First-principles data

DFT-r2SCAN gives L12 Ni3Al a largest atomic moment of 0.36 μB, a magnetisation of 0.24 T, a size of the spin polarisation at Fermi level of 60 % and a lead of parallel spins over the best other order of 27 meV per magnetic atom. When it is measured, the ordered moment is 0.075 μB (cubic Cu3Au type (L1_2), for Ni, magnetisation) and the saturation moment per atom is 0.0575 μB (L12).